First-principles data

fluorite CdF2, electron transport
functional: r2SCAN+SOC
S (300 K, doping 1e+18 cm⁻³): -378 uV/K
S (300 K, doping 1e+19 cm⁻³): -189 uV/K
S (300 K, doping 1e+20 cm⁻³): -56 uV/K

C2H14Mn2N2O10P2 in P1, no. 1
functional: r2SCAN+U+rVV10 and HSE06
remark: signs depend on the cell's orientation
piezoelectric strain coefficient d21: 0.6 pC/N
piezoelectric strain coefficient d22: -2.1 pC/N
piezoelectric strain coefficient d23: 1.0 pC/N
piezoelectric strain coefficient d24: 2.9 pC/N
piezoelectric strain coefficient d25: 1.4 pC/N
piezoelectric strain coefficient d26: -7.0 pC/N

Ba2La2ZnW2O12 in R-3, no. 148
functional: DFT-r2SCAN
low-frequency dielectric constant: 26.6
lab value: static permittivity = 21.6 (polycrystal, 98% dense, Hakki-Coleman microwave resonator)

UOBr3 in P42/mnm, no. 136
functional: r2SCAN+rVV10
U–O nearest-neighbor distance: 2.05 Å
U–Br nearest-neighbor distance: 2.64 Å

Dion–Jacobson layered perovskite RbCa2Nb3O10, positive charge carriers (holes)
functional: HSE06+SOC
S (900 K, doping 1e+18 cm⁻³): 809 uV/K
S (900 K, doping 1e+19 cm⁻³): 611 uV/K
S (900 K, doping 1e+20 cm⁻³): 412 uV/K
S (900 K, doping 1e+21 cm⁻³): 210 uV/K

BaIn2Te2Se2 in Cccm, at 600 K
functional: r2SCAN+rVV10
intragrain lattice thermal conductivity along a for a grain size of 100 nm: 0.84 W/(m K)
κL along b in a single 100 nm grain: 0.52 W/(m K)
intragranular κ_lat along the c axis (grain size 100 nm): 0.44 W/(m K)

half-Heusler TaRuSb
functional: DFT-r2SCAN
longitudinal piezoelectric e constant maximised over direction: 1.33 C/m2
maximum longitudinal piezoelectric strain constant: 8.4 pC/N
largest piezoelectric shear constant d: 14.6 pC/N
absolute value of the hydrostatic piezoelectric charge coefficient: 0.0 pC/N
maximum longitudinal piezoelectric voltage coefficient: 30.1 mV m/N
maximum thickness-mode electromechanical coupling coefficient k_t²: 2.2 %

vanadium gold gallium carbide (V4AuGaC2) in P-6m2, no. 187
functional: PBEsol+SOC
ωp: 3.3 eV
Fermi velocity vF (rms): 0.34 ×10⁶ m/s
ω_log: 29 meV
coupling-weighted RMS phonon energy: 40 meV
λ⟨(ħω)²⟩: 340 meV²
energy below which phonons contribute 50% of the EPC constant λ: 33 meV

dysprosium cadmium telluride (Dy2CdTe4) in Fd-3m, no. 227, T = 300 K
functional: r2SCAN+rVV10
3rd-order/2nd-order force ratio in percent for thermal displacements with classical statistics: 22
percent of heat-carrying phonon scattering due to four-phonon processes: 13
percentage contribution of tunneling to thermal conductivity: 6

Y2VO4(AsO4) in I-4m2, no. 119
functional: DFT-r2SCAN
powder d_eff: 0.88 pm/V
maximum SHG coefficient d for parallel pump and harmonic polarizations: 1.20 pm/V
nonlinear optical Miller delta δM: 0.047 pm/V

Mn3B7O13I in F-43c, no. 219
functional: r2SCAN+U and HSE06
single-crystal elastic constant C11: 315 GPa
single-crystal elastic constant C12: 82.2 GPa
single-crystal elastic constant C44: 75.5 GPa

lanthanum zinc oxide (La2ZnO4) in C2/m, no. 12, 2p core orbital of zinc, reference: zinc, in space group 194
functional: DFT-r2SCAN
core-level binding energy referenced to the VBM: 1020.30 eV
XPS chemical shift: -1.50 eV
initial-state CLS: -3.28 eV
final-state part of the XPS binding energy shift: 1.79 eV

AlB2-type TiB2
functional: r2SCAN+SOC
remark: The undoped crystal's own electrons and holes change the coefficient by 10 μV/K or more up to 10²¹ per cm³ at 300 K, up to 10²¹ at 600 K and up to 10²¹ at 900 K, and the second set's often at heavier doping and lower temperature too. Those values, of which some even have their sign reversed, hang on the overlap, and on giving electrons and holes the same relaxation time. r2SCAN can close a real gap
undoped a-axis Seebeck coefficient at 300 K: -17 uV/K
undoped a-axis Seebeck coefficient at 600 K: -33 uV/K
undoped a-axis Seebeck coefficient at 900 K: -42 uV/K
intrinsic c-axis thermopower at 300 K: -20 uV/K
intrinsic c-axis thermopower at 600 K: -40 uV/K
intrinsic c-axis thermopower at 900 K: -54 uV/K

WO2F in C2/c, no. 15, T = 300 K
functional: r2SCAN+U
frequency at which the normalised accumulated lattice thermal conductivity for 100 nm crystallites reaches 50%: 105 cm^-1
frequency at which the normalised accumulated lattice thermal conductivity for 100 nm crystallites reaches 90%: 312 cm^-1

In2AlP3 in I-4m2
functional: DFT-r2SCAN
high-frequency dielectric constant ε∞: 8.73
ionic dielectric constant ε_ion: 2.69
refractive index n: 2.95
linear birefringence: 0.010
sub-bandgap reflectance: 0.244
αe: 24.6 Å³ per formula unit

Sr3Ca3As4P2 in P-62m
functional: HSE06+SOC
undoped Seebeck coefficient at 300 K: -491 uV/K
undoped Seebeck coefficient at 600 K: -309 uV/K
undoped Seebeck coefficient at 900 K: -243 uV/K